Calculated properties

Formula, Space group, System, expt., Theory, Remark, Result
Nb3CN2, C2/m, "-2.25% biaxial strain in the (001) plane, other dimensions held", -, PET-OMAD-S (machine-learned potential), -, energy difference ΔE with respect to the unstrained lattice 24.94 meV/atom; mean in-plane stress (negative in compression) -17.58 GPa
ErTi3Ni4, P4/mmm, -, -, GGA-PBE, -, length of lattice vector a 4.283 Å; lattice constant c 6.478 Å
monoclinic LuScMn4O8, C2/m, -, -, HSEsol, not the ground state, largest single-site spin moment (m_max) 3.747 μB
orthorhombic Ta2TiMoS8, Pmm2, "+1% biaxial strain parallel to (010), zero out-of-plane strain", -, optB88-vdW, -, electronic DOS in a window of about ±0.4 eV centered on the Fermi energy 0.638 states/eV per atom; energy difference ΔE with respect to the unstrained lattice 3.106 meV/atom; mean in-plane stress (negative in compression) 2.386 GPa
Tl3Mg, P63/mmc, -, -, DFT-LDA, -, length of lattice vector a 6.603 Å; lattice constant c 5.339 Å; crystallographic density Dx 10.50 g cm⁻³; mean nearest-neighbour distance 3.265 Å; distance from magnesium to the closest atom in its first coordination shell 3.268 Å; maximum first-shell bond length around magnesium 3.302 Å
monoclinic Y2Sc3InN6, Cm, -1.2% (001) biaxial strain, -, GGA-PBE, -, maximum first-shell bond length around scandium 2.338 Å; lattice strain perpendicular to the (001) planes 0.668 %
trigonal CSi11, P3m1, -, -, GGA-PBEsol, -, c44 56.50 GPa
monoclinic InTl2GaSe4, P2/m, -, -, GGA-PBEsol, -, average volume per atom 25.1 Å^3/atom
trigonal LaYO3, P3m1, under uniaxial strain of -1% in the [0001] direction, -, MACE-MPA-0 (machine-learned potential), -, energy difference ΔE with respect to the unstrained lattice 0.460 meV/atom; uniaxial stress σ (positive in tension) -0.966 GPa
Si2AsP, -, "sheet, +1% biaxial strain in its plane", -, HSE, doubtful, E_vac − E_VBM 6.20 eV
CdIn2S4, Fd-3m, -, hole mass 0.3 m_e, optB88-vdW, -, hole conductivity effective mass (directional harmonic mean) 1.022 m0
1T-HfS2, P-3m1, -, -, GW (G0W0 from LDA), -, calculated minimum direct band gap 2.812 eV
TiAl, P4/nmm, -, -, SCAN, -, average volume per atom 16.2 Å^3/atom
Y2Mn2O7, Fd-3m, spins alternating (001) planes, -, GGA-PBE, -, largest single-site spin moment (m_max) 2.883 μB
hcp Ir, P63/mmc, "+2% biaxial strain in the (0001) plane, other dimensions held", -, AM05+SOC, -, electronic DOS in a window of about ±0.2 eV centered on the Fermi energy 1.294 states/eV per atom
hexagonal MgZn2O3, P6_3mc, pressurized to 6 GPa, "MgZn2O3 (alloy, P63mc): band gap 3.99 eV (film, optical transmission)", HSE06@PBE, -, calculated minimum direct band gap 3.317 eV